First-principles data

Formula	Space group	System	Functional	Remark	Result	experimental value
Zr₂CAl MAX phase	-	-	GGA-PBEsol	-	density of states within about 0.2 eV of the Fermi level 0.330 states/eV per atom	-
In3GaTeSe3	P3m1	Al substituting for Ga, 1 in 4	PBE0@PBE	-	computed widest gap near the Fermi level 1.180 eV; computed gap between filled and empty levels 1.180 eV	-
MnFe3	Cmmm	-	GGA-PBE	-	net moment 1.8 μB per atom	-
CsI3	Pnma	(001) surface, 15.7 Å film	r²SCAN	-	electron affinity 4.0 eV	-
GaIn₅Te₅Se	-	nanosheet	GGA-PBEsol	-	mean distance to the nearest neighbour 2.721 Å; height between the outermost atoms 5.675 Å; lattice constant a 4.197 Å; lattice constant b 21.78 Å; mean distance from Se to its 3 nearest neighbours 2.599 Å; mean distance from Te to its 3 nearest neighbours 2.816 Å	-
AgNaCO₃	No. 194	-	MACE-MPA-0+D3(BJ) (machine-learned potential)	-	elastic constant C44 4.40 GPa; highest zone-centre vibration of the computed cell 1373 cm⁻¹; Poisson's ratio (Hill average) 0.378	-
4H-Ge	P63/mmc	neutral H interstitial, 72-atom cell, from the pure elements	r2SCAN+rVV10	doubtful: it includes the strain energy of another functional's geometry	defect formation energy 1.5 eV	-
YSc4In3N8	Pm	-	GGA-PBEsol	-	volume 12 Å³ per atom	-
In₄P₂AsSb (010) surface	No. 8	10.9 Å thick film	r²SCAN	-	electron affinity 4.1 eV	-
alpha-cristobalite GeO2	P41212	(001) surface, 9.0 Å film	PBE0@PBE	-	computed smallest direct gap 4.812 eV	bulk GeO2 (rutile, P42/mnm): band gap 4.6 eV (single crystal, spectroscopic ellipsometry)
SiO₂ (100) surface	No. 141	7.0 Å thick film	GGA-PBE	-	computed smallest direct gap 4.629 eV	bulk SiO2 (P42/mnm): optical gap 8.75 eV (single crystal, 290 K, optical absorption threshold)
NiFeV₆	No. 200	-	AM05	-	density of states within about 0.4 eV of the Fermi level 0.980 states/eV per atom	-